{"formula": "GeSi2C2Sn", "sg": "Cm", "case": "(010) surface, 6.9 Å film", "xc": "PBEsol", "EA [eV]": 4.6}
{"formula": "KLiSnN2", "sg": "P-4m2", "case": "substitutional Ga impurity at the Sn site (GaSn), 1 in 6", "xc": "HSEsol", "calculated maximum bandgap in the neighbourhood of the Fermi energy [eV]": 1.067, "calculated highest occupied to lowest unoccupied eigenvalue gap [eV]": 0.000, "net μ_spin per cell [Bohr magnetons]": 1, "highest spin magnetic moment among all atomic sites [Bohr magnetons]": 0.163}
{"formula": "spinel CdGa2O4", "xc": "PBEsol", "ρ_calc [g/cm^3]": 6.512, "avg. NN distance rNN [Å]": 2.034, "cell length a [Å]": 8.637, "average distance d_avg from Cd to the 4 nearest atoms [Å]": 2.139, "measured": "density = 6.62 g/cm³ (spinel, X-ray density), a = 8.59 Å (powder, diffraction)"}
{"formula": "ordered In0.5Ga0.5Se", "sg": "P-3m1", "xc": "PBE+D3(BJ)", "V/N [Å³ per atom]": 27}
{"formula": "Cd3Hg3S3Te2Se", "sg": "P31m", "xc": "Stillinger-Weber (force field)", "polycrystalline transverse sound velocity [km s⁻¹]": 1.843, "Debye temperature ΘD from the average sound velocity [K]": 201.8}
{"formula": "CaMg2Bi2", "sg": "P-3m1", "case": "(0001) facet, 15.2 Å film", "xc": "PBEsol", "avg. NN distance rNN [Å]": 2.944, "height difference between the highest and lowest nuclei in the film [Å]": 12.74, "shortest interatomic contact [Å]": 2.810}
{"formula": "CdSb2", "sg": "Pna21", "case": "(100) facet, 22.7 Å film", "xc": "r²SCAN", "avg. NN distance rNN [Å]": 2.808, "height difference between the highest and lowest nuclei in the film [Å]": 20.46, "shortest interatomic contact [Å]": 2.797}
{"formula": "AlTaO4", "sg": "C2/m", "case": "(001) facet, 12.3 Å film", "xc": "r²SCAN+D3(BJ)-ATM", "E_vac − E_VBM [eV]": 7.2}